optB88-vdW predicts that Cu1 Li1 Sc2 Te4 (I-42m) has an elastic constant C13 of 31.91 GPa, an elastic constant C33 of 45.76 GPa, an elastic constant C44 of 9.61 GPa, a Poisson's ratio (Hill average) of 0.395, a longitudinal speed of sound in a polycrystal of 3.307 km/s and a transverse speed of sound in a polycrystal of 1.377 km/s.
MACE-MPA-0 (machine-learned potential) predicts that AgYSSe (R3m) has a lowest optical phonon at the zone centre (negative if imaginary) of 39.87 cm⁻¹.
DFT (PBEsol) predicts that InGa3As2Sb2 (Amm2) (remark: without LO-TO splitting) has a top optical phonon of 228 cm-1.
DFT-LDA predicts that Ti1 Zn1 Zr1 (I4mm) has a volume of 17.2 Å³/atom.
r²SCAN+rVV10 predicts that Ga2Al2Te3S3 (Cm) has a calculated band gap of 1.37 eV.
TM gives Al3 Ga4 P7 (R3m) a calculated smallest direct gap of 1.963 eV.
r2SCAN meta-GGA predicts that Ge1 O6 Sn1 Ti1 (P312) has a calculated band gap of 2.94 eV.
DFT (PBEsol) predicts that Al6 As5 Sb1 (P-4m2) (at 1 GPa) has a volume of 23.6 Å³/atom.
mBEEF predicts that Cr2Tl (I4/mmm) has an energy of formation of 0.72 eV/atom.
MVS predicts that Cl1 O2 Rb1 (Cmcm) (+5.4% shear strain between [001] and [100]) has a calculated smallest direct gap of 3.578 eV.
HSE06 hybrid DFT predicts that F6 K1 Na1 Sn1 (P312) (remark: without LO-TO splitting) has a top optical phonon of 566 cm-1.
PET-OMat-S (machine-learned potential) predicts that Al9 La1 Sc2 (R-3m) (remark: without LO-TO splitting) has a top optical phonon of 422 cm-1.
r2SCAN meta-GGA gives SiGe (P-6m2) (+0.5% biaxial strain in the (0001) plane) an energy relative to the unstrained cell of 0.630 meV/atom and a mean in-plane stress, positive in tension of 1.076 GPa.
r2SCAN meta-GGA predicts that Ni1 Ta1 Ti1 (Fmmm) has an energy of formation of -0.27 eV/atom.
SevenNet-l3i5 (machine-learned potential) gives Ba4 O12 Pb1 Zr3 (Im-3m) (+0.8% uniaxial strain along [111]) (remark: without LO-TO splitting) a top optical phonon of 731 cm-1.
r2SCAN meta-GGA predicts that wurtzite CdSe (P63mc) has a volume of 28.9 Å³/atom. When it is measured, the volume is 28.05 Å³/atom (diffraction).